Calculations on Cd5S3SeTe (R3m) with PET-OMat-S (machine-learned potential) yield a stiffness matrix element C44 of 13.56 GPa, a Poisson's ratio (Hill) of 0.349, a polycrystalline longitudinal elastic wave velocity vl of 3.660 km s⁻¹, a transverse sound velocity vt of the polycrystalline aggregate of 1.761 km s⁻¹ and a θD^el of 192.3 K.
Calculations on InAl4BAs6 (P3m1) with DFT-PBEsol yield an average volume per atom of 22.2 Å³/atom.
With DFT (LDA), we obtain for LaGa (P21/m) an average volume per atom of 26.0 Å³/atom.
Calculations on Sc2O (P63mc) with MACE-MPA-0 (machine-learned potential) (remark: without LO-TO splitting) yield a maximum zone-center phonon frequency (no LO-TO splitting) of 359 cm⁻¹.
With N12, we obtain for In2AlP2As (P3m1) a bulk modulus B of 72 GPa.
Calculations on GeSi2 (I-4m2) (-2.4% uniaxial strain along [001]) with PET-OMAD-S (machine-learned potential) yield an average volume per atom of 20.6 Å³/atom.
With WC, we obtain for TaWPd6 (Cmmm) (remark: doubtful: it includes the strain energy of another functional's geometry) a mixing energy relative to TaPd3 and WPd3 in the I4/mmm structure of -5.539 meV atom⁻¹.
With DFT-PBEsol, we obtain for V3Co2Ir (C2/m) a calculated band gap of 0.00 eV.
With DFT (r2SCAN), we obtain for K2PtF4Cl2 (I4/mmm) an effective mass of electrons of 0.76 mₑ.
Calculations on SrYF5 (P-1) with DFT-PBEsol yield a theoretical density of 3.857 g/cm^3, an average nearest-neighbor distance of 2.211 Å, a cell parameter a of 3.616 Å, a length of lattice vector b of 4.563 Å, a unit-cell parameter c of 7.722 Å and a mean distance between the yttrium site and the 4 closest atoms of 2.182 Å.
With hybrid DFT (HSE06), we obtain for AlBAs2 (P-4m2) (remark: without LO-TO splitting) a maximum zone-center phonon frequency (no LO-TO splitting) of 643 cm⁻¹.
With M08-SO, we obtain for rutile SnO2 (P42/mnm) (+1% biaxial strain in the (100) plane) a calculated min. direct gap of 6.038 eV. Experiment gives SnO2 (P42/mnm) a band gap of 3.7 eV (n-type).
Calculations on LiCu2Si (Fm-3m) (at 10 GPa) with DFT-PBEsol yield an average volume per atom of 10.7 Å³/atom. Measurements on LiCu2Si (Fm-3m) at ambient pressure find a volume of 12.04 Å³/atom (diffraction).
With r2SCAN+D3(BJ), we obtain for Ca2Al2Se5 (P-3m1) (+1% biaxial strain in the (0001) plane) (remark: without LO-TO splitting) a maximum zone-center phonon frequency (no LO-TO splitting) of 471 cm⁻¹.
Calculations on EuAg5 (F-43m) with HISS (remark: without LO-TO splitting) yield a maximum zone-center phonon frequency (no LO-TO splitting) of 208 cm⁻¹.
With r2SCAN+rVV10, we obtain for WMo3Se4Te4 (P3m1) an average volume per atom of 23.0 Å³/atom.